{"compound": "FeCoCl3I", "space_group": "P1, No. 1", "system": "at the lattice parameters of CuCoCl3I", "method": "HSE06", "maximum local spin moment [Bohr magnetons]": 3.579}
{"compound": "CsTlVF2Br4", "space_group": "I-4m2, No. 119", "method": "DD-r2SCANH", "maximum local spin moment [Bohr magnetons]": 1.010}
{"compound": "VSn4", "space_group": "I-42m, No. 121", "system": "-1% [100] uniaxial strain", "method": "r²SCAN", "remark": "doubtful", "maximum local spin moment [Bohr magnetons]": 1.937}
{"compound": "KMnBiCl6", "space_group": "P312", "system": "spins ferromagnetic", "method": "PBEsol", "maximum local spin moment [Bohr magnetons]": 4.407}
{"compound": "CsVAs2O7", "space_group": "C2, No. 5", "system": "biaxial ε∥ = +1.5%, (010) plane", "method": "CAM-B3LYP", "maximum local spin moment [Bohr magnetons]": 1.862}
{"compound": "CuV2O6", "space_group": "P-1, No. 2", "system": "biaxial ε∥ = -0.8%, (001) plane", "method": "PBEsol", "maximum local spin moment [Bohr magnetons]": 0.562, "ΔE vs. the undeformed cell [meV atom⁻¹]": 0.594, "⟨σ∥⟩ (tension positive) [GPa]": -0.928, "measured": "CuV2O6 (P-1): ordered moment 0.72 μB (for Cu, assuming one of two possible magnetic structures, extrapolated to 0 K, by neutron diffraction, on a powder)"}
{"compound": "ZnMnF6", "space_group": "P312, No. 149", "method": "HSE06", "maximum local spin moment [Bohr magnetons]": 2.887}
{"compound": "CaMnSb2", "space_group": "P4/nmm, No. 129", "method": "r²SCAN", "maximum local spin moment [Bohr magnetons]": 4.077}
{"compound": "Fe2P2O7", "space_group": "C2/m", "system": "-0.5% uniaxial strain along [010]", "method": "PBEsol", "maximum local spin moment [Bohr magnetons]": 3.601, "ΔE vs. the undeformed cell [meV atom⁻¹]": 0.141, "axial stress under uniaxial loading (tensile positive) [GPa]": -0.573}
{"compound": "SrCrO2", "space_group": "P4/mmm, No. 123", "method": "HSE06", "remark": "not the ground state", "maximum local spin moment [Bohr magnetons]": 3.448}
{"compound": "InCr4NiSe8", "space_group": "F-43m, No. 216", "system": "+2.25% [001] uniaxial strain", "method": "HSE06", "remark": "doubtful", "maximum local spin moment [Bohr magnetons]": 3.241}
{"compound": "CrPd2O6", "space_group": "C2/m, No. 12", "system": "collinear AFM, moments changing sign from one (010) plane to the next", "method": "rev-vdW-DF2", "maximum local spin moment [Bohr magnetons]": 1.977, "E − E(FM start) [meV per Cr atom]": 0.47}
{"compound": "CsTiSe2", "space_group": "C2/c, No. 15", "system": "biaxial ε∥ = -3%, (100) plane", "method": "HSE06", "maximum local spin moment [Bohr magnetons]": 0.902, "ΔE vs. the undeformed cell [meV atom⁻¹]": 8.264, "⟨σ∥⟩ (tension positive) [GPa]": -1.167}
{"compound": "Rb2MnCl6", "space_group": "Fm-3m", "system": "spins tetrahedral", "method": "PBEsol+U", "maximum local spin moment [Bohr magnetons]": 3.530, "energy relative to the ferromagnetically initialized state [meV per Mn atom]": -5.273}
{"compound": "Cu2CoCrO4", "space_group": "P-3m1, No. 164", "system": "up-up-down magnetic order", "method": "LDA+U", "maximum local spin moment [Bohr magnetons]": 2.481, "total energy with respect to the solution started from parallel spins [meV per Cr atom]": 0.086}
{"compound": "CaReF6", "space_group": "R-3m", "method": "TM", "maximum local spin moment [Bohr magnetons]": 2.474}